{"formula": "GaAlSb2", "sg": "R3m", "case": "Si substituting for Ga, 1 in 7", "xc": "PBE", "unit cell dimension a [Å]": 4.406, "cell length c [Å]": 21.60, "mean dopant-site bond length (CN = 4) [Å]": 2.667, "volume change per atom [%]": 0.386}
{"formula": "TiSnS4", "case": "nanosheet", "xc": "PBE", "unit cell dimension a [Å]": 3.558, "lattice constant b [Å]": 6.305, "mean nearest-neighbor separation [Å]": 2.486, "vertical height h between the lowest and highest atoms [Å]": 2.901, "average bond length from Ti to its 6 closest atoms [Å]": 2.470}
{"formula": "copper zinc tin sulfide", "sg": "I-42m", "case": "Sb_Zn, 1 out of 4", "xc": "PBEsol", "unit cell dimension a [Å]": 5.459, "cell length c [Å]": 10.82, "mean dopant-site bond length (CN = 4) [Å]": 2.649, "volume change per atom [%]": 3.740}
{"formula": "TiCo", "sg": "Pm-3m", "case": "Mg_Ti, 1 out of 16", "xc": "PBEsol", "unit cell dimension a [Å]": 2.937, "mean dopant-site bond length (CN = 8) [Å]": 2.622, "volume change per atom [%]": 0.130}
{"formula": "fluorite-type barium fluoride", "xc": "PBE", "unit cell dimension a [Å]": 6.272, "volumetric mass density [g cm⁻³]": 4.720, "mean nearest-neighbor separation [Å]": 2.716, "shortest nearest-neighbor distance [Å]": 2.716, "observed": "a = 6.19 Å, density = 4.83 g/cm³ (293 K)"}
{"formula": "Li2PdO2", "sg": "Immm", "xc": "PBE", "unit cell dimension a [Å]": 3.026, "lattice constant b [Å]": 3.791, "cell length c [Å]": 9.265, "observed": "a = 2.975, b = 3.74, c = 9.354 Å (diffraction, on the paper's own axes)"}
{"formula": "Cd2TeSe", "sg": "P-4m2", "xc": "r2SCAN", "unit cell dimension a [Å]": 4.496, "cell length c [Å]": 6.324}
{"formula": "MoSSe", "sg": "P-1", "xc": "PBE+D3(BJ)", "unit cell dimension a [Å]": 3.212, "lattice constant b [Å]": 5.551, "cell length c [Å]": 12.85}
{"formula": "BaPbNb2O6", "sg": "P4/mmm", "xc": "PBEsol", "unit cell dimension a [Å]": 4.056, "cell length c [Å]": 8.128, "volumetric mass density [g cm⁻³]": 7.778, "mean nearest-neighbor separation [Å]": 2.194, "average bond length from Nb to its 6 closest atoms [Å]": 2.029}
{"formula": "rutile VO2", "sg": "P42/mnm", "xc": "PBEsol", "unit cell dimension a [Å]": 4.540, "cell length c [Å]": 2.807, "volumetric mass density [g cm⁻³]": 4.763, "mean nearest-neighbor separation [Å]": 1.907, "shortest nearest-neighbor distance [Å]": 1.907, "observed": "a = 4.54 Å (rutile, X-ray diffraction), density = 4.65 g/cm³ (tetragonal, theoretical density)"}
{"formula": "AuCuSn2", "sg": "Imm2", "xc": "PBEsol", "unit cell dimension a [Å]": 4.271, "lattice constant b [Å]": 10.49, "cell length c [Å]": 7.299, "volumetric mass density [g cm⁻³]": 10.11, "mean nearest-neighbor separation [Å]": 2.641, "shortest nearest-neighbor distance [Å]": 2.473}
{"formula": "TiSnS2Te2", "sg": "P3m1", "case": "P_S (next to 3 Sn), 1 out of 8", "xc": "r²SCAN+D3(BJ)", "unit cell dimension a [Å]": 3.717, "cell length c [Å]": 12.84, "mean dopant-site bond length (CN = 3) [Å]": 2.548, "volume change per atom [%]": -0.315}